Compound & Space group & Case & Functional & Result & experiment \\
\hline
Ca$_3$Mg$_2$O$_2$N$_2$ & P$\bar{3}$m1, No. 164 & temperature: 300, grain: 20 & Boltzmann equation in PET-MAD, on a structure that the potential relaxed and DFT didn't & average κ$_L$ at 300 K (MLIP, BTE) 9.27 W m-1 K-1; isotopically pure mean κ$_L$ at 300 K (MLIP, BTE) 9.51 W m-1 K-1; MLIP-predicted mean relative line width of the phonon modes at 300 K from the Peierls-Boltzmann equation 1.97 %; κ$_C$/(κ$_P$ + κ$_C$) at 300 K (phonon BTE, ML potential) 12.88 %; four-phonon scattering rate normalized to the total rate for heat-carrying phonons at 300 K (BTE with MLP force constants) 9.9 %; phonon mean-free-path at a normalised accumulated thermal conductivity of 0.5 at 300 K (Peierls–Boltzmann equation, ML interatomic potential) 16.3 nm & - \\
lutetium pyrosilicate (Lu$_2$Si$_2$O$_7$) & C2/m, No. 12 & temperature: 300 & Boltzmann equation in PET-MAD, on a structure that the potential relaxed and DFT didn't & average κ$_L$ at 300 K (MLIP, BTE) 8.13 W m-1 K-1; highest principal lattice thermal conductivity at 300 K from the Peierls–Boltzmann equation with a machine-learned force field 10.14 W m-1 K-1; smallest principal value of the MLIP-based BTE lattice thermal conductivity tensor at 300 K 6.21 W m-1 K-1; ratio of maximum to minimum directional lattice thermal conductivity at 300 K from the Boltzmann transport equation with a machine learning interatomic potential 1.63; isotopically pure mean κ$_L$ at 300 K (MLIP, BTE) 8.14 W m-1 K-1; MLIP-predicted mean relative line width of the phonon modes at 300 K from the Peierls-Boltzmann equation 1.83 % & thermal conductivity = 4.4 W/(m K) (295 K) \\